[PBEsol] Sc2AlN3 (scandium aluminum nitride) (space group I4/mmm, No. 139), at 3 GPa (remark: without LO-TO splitting): highest Γ-point phonon frequency = 719 1/cm
[PBEsol] La3Cd2 (space group I4/mmm): lowest optical-branch frequency at the BZ center (negative for an imaginary mode) = 42.40 1/cm
[AFQMC] BaInSnH (barium indium tin hydride) (space group P3m1, No. 156): energy of cohesion = 3.120 eV per atom
[HSE06] PbLi2GeSe4 (space group I-42m, No. 121): calculated lowest direct band-gap energy E_dir = 2.456 eV
[HSE06] intermetallic ZrInGa2 (space group I-4m2, No. 119): enthalpy of formation = -0.5 eV per atom
[HSE06] TiO (space group P-62m), -2.4% biaxial strain in the (10-10) plane, other dimensions held: lowest optical-branch frequency at the BZ center (negative for an imaginary mode) = 271.8 1/cm
[r²SCAN+D4] AuCuGa2O4 (gold copper gallium oxide) (space group P-6m2, No. 187): cell volume per atom = 11 Å^3/atom
[PBEsol] hafnium diselenide (HfSe2) (space group I-42d, No. 122): calculated lowest direct band-gap energy E_dir = 2.028 eV; vs experiment: HfSe2 (1T, P-3m1): smallest direct gap 2.02 eV (reflectivity)
[r2SCAN] Ba2TcH7 (barium technetium hydride) (space group Cm, No. 8): lowest optical-branch frequency at the BZ center (negative for an imaginary mode) = 46.90 1/cm, average high-frequency dielectric constant = 4.103, polarization-averaged long-wavelength refractive index = 2.026
[vdW-DF3-opt2] Zr5Ni3 (space group P4/mmm): cell volume per atom = 18 Å^3/atom
[MS1] Sc2ZrAlC (scandium zirconium aluminum carbide) (space group P4/mmm, No. 123): cell volume per atom = 18 Å^3/atom
[PBEsol] InGa3AlN5 (indium gallium aluminum nitride) (space group R3m, No. 160): speed of sound (shear waves, polycrystal) = 3.919 km s⁻¹, Debye temperature derived from elastic moduli = 568.3 K
[r2SCAN] intermetallic WPtCu (space group P4/nmm, No. 129), +2% biaxial strain in the (110) plane, other dimensions held: nearest-neighbor distance averaged over all atoms = 2.661 Å, shortest W nearest-neighbour distance = 2.735 Å, distance from W to its farthest first-shell neighbor = 2.962 Å
[PBEsol] intermetallic NbHfAl (space group Imma, No. 74): cell volume per atom = 18 Å^3/atom
[B3LYP] Sn4Se2STe (space group Cmmm, No. 65): cell volume per atom = 30 Å^3/atom
[PET-MAD-S 1.6 (machine-learned potential)] intermetallic Zr2PdAu (space group P4/mmm, No. 123) (remark: without LO-TO splitting): highest Γ-point phonon frequency = 217 1/cm
[PBEsol] Na2MgZrSe4 (sodium magnesium zirconium selenide) (space group P2/m, No. 10), +0.5% biaxial strain in the (010) plane: lowest optical-branch frequency at the BZ center (negative for an imaginary mode) = 47.95 1/cm
[DD-r²SCANH] CsRbAu2O4 (cesium rubidium gold oxide) (space group Amm2, No. 38), at 3 GPa: calculated band gap Eg = 4.6 eV
[LDA] BaCu2Te2 (barium copper telluride) (space group P-3m1, No. 164): cell volume per atom = 25 Å^3/atom
[PBEsol] Mn4CP (space group I422, No. 97): DOS within ~0.2 eV of EF = 1.045 states/eV per atom, spin polarisation of the electronic states near the Fermi level = 21.79 %, Hill-averaged shear modulus GH = 86.89 GPa, aggregate Young's modulus Y (VRH) = 237.6 GPa, stiffness matrix element C11 = 406.9 GPa, stiffness matrix element C12 = 264.3 GPa
[LDA] ScRuCo2C (space group P4/mmm): DOS within ~0.4 eV of EF = 0.645 states/eV per atom, spin polarisation of the electronic states near the Fermi level = -19.88 %, largest local magnetic moment (spin contribution) = 0.472 μB
[r²SCAN+D3(BJ)] In3AsS2Se4 (space group Cm, No. 8) (remark: doubtful): electron effective mass m* = 0.56 m_0
[TM] Hf2SnSiO8 (space group Cmmm, No. 65) (remark: doubtful: it includes the strain energy of another functional's geometry): enthalpy of formation = -2.9 eV per atom
[PET-OMat-S (machine-learned potential)] CoPtSi4 (space group R-3m): incompressibility = 163 GPa
[HSE06+BSE] BaB2HfO6 (space group R-3): lowest direct exciton binding energy = 0.975 eV, BSE refractive index at 589 nm = 1.890
[PET-OMAD-S (machine-learned potential)] Zn4OTe3 (space group P-43m, No. 215), +1.5% biaxial strain in the (001) plane (remark: without LO-TO splitting): highest Γ-point phonon frequency = 338 1/cm
[PBEsol] beta-ZrBaP2O8: calculated band gap Eg = 4.0 eV
[optB88-vdW] intermetallic Zr6NiGa2 (space group P-62m, No. 189): cell volume per atom = 20 Å^3/atom
[PBEsol] Ag2InGaSe4 (silver indium gallium selenide) (space group I-42m, No. 121): lowest optical-branch frequency at the BZ center (negative for an imaginary mode) = 31.90 1/cm
[PBEsol] ZrPtO4 (zirconium platinum oxide) (space group I41md, No. 109): electron effective mass m* = 1.14 m_0
[LDA] Rb2PbSb2 (rubidium lead antimonide) (space group Ibam, No. 72) (remark: doubtful: the gap is so narrow that the bands may be inverted): electron effective mass m* = 1.31 m_0
[vdW-DF3-opt2] Hf3S3SeTe2 (space group P31m, No. 157), +3.38% shear strain between [11-20] and [0001]: DOS within ~0.2 eV of EF = 0.108 states/eV per atom, E(ε) − E(0) = 0.905 meV/atom, shear stress component = 0.329 GPa